Computed values

MgZn2SeTe2 in Imm2, [100]–[010] shear strain: +6.75% / PBEsol+D3(BJ) / calculated band gap: 1.38 eV
Ta2Nb3VC6 in P3m1 / SCAN / calculated band gap: 0.00 eV
Au2GeSb in R-3m / MS-B86bl / calculated band gap: 0.00 eV
AgPS in Pnma, (001) plane strained biaxially by -1.2% / GGA-PBEsol / calculated band gap: 0.00 eV
Fe5Ga in C2/m, under uniaxial strain of +2.4% in the [010] direction, other dimensions fixed / HSE / calculated band gap: 0.00 eV
D019 Mn3Ge, -1.5% axial strain in the [0001] direction / HSE / calculated band gap: 0.00 eV; vs measured: unstrained Mn3Ge (phase not stated): band gap 0 eV (a metal, no gap)
CaMoO4 in P2_1/c / r2SCAN+D3(BJ)-ATM / calculated band gap: 4.96 eV; vs measured: CaMoO4 (I41/a): band gap 3.87 eV (powder, optical band gap)
RbKS in P4/nmm / rMGGAC / calculated band gap: 3.23 eV
zircon-type YVO4 / DD-RSH-CAM / calculated band gap: 5.96 eV; vs measured: band gap 3.8 eV (zircon, single crystal, optical absorption and reflectance)
Ba2Au in Cmce / TPSS / calculated band gap: 0.00 eV
orthorhombic Sb2Se3 in Pnma, (100) plane strained biaxially by -2% / r2SCAN+D3(BJ) / calculated band gap: 1.02 eV; vs measured: unstrained Sb2Se3 (orthorhombic, Pnma): band gap 1.2 eV (0 K, approximate)
A15-type V3Ge, -1% axial strain in the [001] direction / HSE12s / calculated band gap: 0.00 eV; vs measured: unstrained V3Ge (Pm-3n): band gap 0 eV (a metal, no gap)
CaO2 in Cmcm / DD-r2SCANH / calculated band gap: 6.60 eV
RbIn4 in I4/mmm / HSEsol / calculated band gap: 0.00 eV
LaCuAs in P6_3/mmc / r²SCAN / calculated band gap: 0.00 eV
MgHg3S4 in P-43m / HSE12 / calculated band gap: 1.67 eV
Mn2Fe2Ni in I4mm, +1% uniaxial strain along [001], other dimensions held / GGA-PBEsol (remark: doubtful) / calculated band gap: 0.00 eV
A15 Mo3Ir, -2% axial strain in the [111] direction / HSE12 / calculated band gap: 0.00 eV; vs measured: unstrained Mo3Ir (Pm-3n): band gap 0 eV (a metal, no gap)
BaTa2S6 in P-31m / HSE12s / calculated band gap: 2.38 eV
Ca2MgSe3 in Cc / HSE / calculated band gap: 3.86 eV
LaAlTa2O8 in Cmmm / GW (G₀W₀@PBE) / calculated band gap: 4.26 eV
SrSbBiO6 in P312, +1.5% uniaxial strain along [11-20] / r2SCAN0 / calculated band gap: 4.22 eV
Hf5TiS6 in P-62m, +2% biaxial strain parallel to (0001), zero out-of-plane strain / r2SCAN+SOC / calculated band gap: 0.00 eV
BeZnSeTe in Pmm2, +1.2% axial strain in the [001] direction / WC / calculated band gap: 1.33 eV